Computed values

crystal	symmetry	case	observed	theory	remark	result
BaNi2P4	Cccm	-	-	DFT-r2SCAN	-	bulk modulus B 104 GPa
Ag3Mg2AsO6	C2/m	-	-	DFT-r2SCAN	-	formation energy E_f of the most favorable swap defect between two different elements 2.88 eV
Zr5Pt2In4(011) slab	Pnma	-	-	DFT-r2SCAN	-	workfunction 3.97 eV
Na2ZrSnTe4(10-1) slab	P2/c	slab: large	-	the study of adsorption in HSE06+D4 (starting from r²SCAN+rVV10's structures)	-	adsorption energy E_ads of CO calculated using HSE06 with the D4 dispersion correction -0.81 eV
Ag2BeSiSe4	I-4	-	-	r²SCAN+rVV10	-	rigidity modulus 15 GPa; modulus of elasticity 42 GPa
Th2CuAu3	P6/mmm	-	-	DFT-r2SCAN	-	bulk modulus B 115 GPa
LiBiO2(OH)2	Pm	-	-	r²SCAN+D4	-	formation enthalpy -1.19 eV atom⁻¹
ScVRu2(311) slab	P4/mmm	-	-	DFT-r2SCAN	-	surface energy σ 2.34 J m-2
Mg2In4SeS7	Cm	-	-	an optimally tuned hybrid (PBE-based)	-	tuned fraction of short-range exact exchange 30.1 %; spatial spread of the Wannier orbital on which the hybrid functional is tuned 1.97 Å²
Li4Sr4Sb3As(101) slab	Pmn21	-	-	r²SCAN+rVV10	-	surface energy σ 0.76 J m-2
Zn2SnSiAs4	I-4	-	-	DFT-r2SCAN	-	bulk modulus B 69 GPa
Na2S	Pnma	-	-	DFT-HSE06	-	calculated min. direct gap 3.23 eV
Sr2CaMoO6(11-2) slab	P21/c	-	-	r²SCAN+rVV10	-	ionization potential 5.48 eV
PbLa2ZrO7	Imma	-	-	DFT-HSE06	-	calculated min. direct gap 3.54 eV
TiNbMnFe	F-43m	-	-	DFT-r2SCAN	-	atomic volume 13.5 Å3/atom
Hf3Zr3Mo4N6S8Br4F2	P3	-	-	DFT-r2SCAN	-	rigidity modulus 18 GPa; modulus of elasticity 47 GPa
SrIr2As2(116) slab	I4/mmm	-	-	r²SCAN+rVV10	-	workfunction 3.58 eV
beta-HgS	F-43m	-	-	r²SCAN+rVV10	-	rigidity modulus 13 GPa; modulus of elasticity 36 GPa
ScZr11N16	Cm	-	-	DFT-r2SCAN	-	formation enthalpy -1.74 eV atom⁻¹
CdGa7Al7PbAs16	C2	-	-	DFT-HSE06	-	atomic volume 23.7 Å3/atom
Na2MgO2(101) slab	Immm	-	-	DFT-r2SCAN	-	ionization potential 2.94 eV
Tl3In3SiS8	Cc	carriers: holes	-	HSE06 with spin-orbit coupling where it matters, averaged at 300 K, over all directions	-	average hole effective mass (HSE06) 1.08 m_e
NdNi4Si	Cmmm	-	-	DFT-r2SCAN	-	density 8.15 g/cm³; decomposition energy ΔE_d (compound minus competing phases) -37 meV/atom; electronic density of states at the Fermi level N(E_F) 0.64 per eV per atom
CsSc2Zr2N5	Cmmm	-	-	DFT-r2SCAN	-	atomic volume 15.1 Å3/atom
CuGeB6(111) slab	Cmce	-	-	DFT-r2SCAN	perhaps lowered by a distortion	surface energy σ 1.85 J m-2
Si13Se2	P-4m2	-	-	r²SCAN+rVV10	-	net magnetization 0.00 Bohr magnetons per atom
InAlN2	Pna21	-	-	r²SCAN+rVV10	-	rigidity modulus 89 GPa; modulus of elasticity 228 GPa
Rb8Ce2GdTaS12	C2	-	-	r²SCAN+rVV10	-	density 4.05 g/cm³; decomposition energy ΔE_d (compound minus competing phases) 74 meV/atom; energy of cohesion 4.39 eV atom⁻¹
Mg2Hf3O8	P4332	-	-	evGW0	-	calculated VBM–CBM gap 7.68 eV
Bi2CdO4	C2/m	-	Bi2CdO4 (I41/amd): volume = 17.49 Å³/atom (293 K, diffraction)	r²SCAN+D4	-	atomic volume 16.4 Å3/atom
InTi7NbSi15O48	P1	-	-	r²SCANh	-	net magnetization 0.00 Bohr magnetons per atom
LuNbO4	C2/m	-	-	DFT-r2SCAN	-	atomic volume 14.9 Å3/atom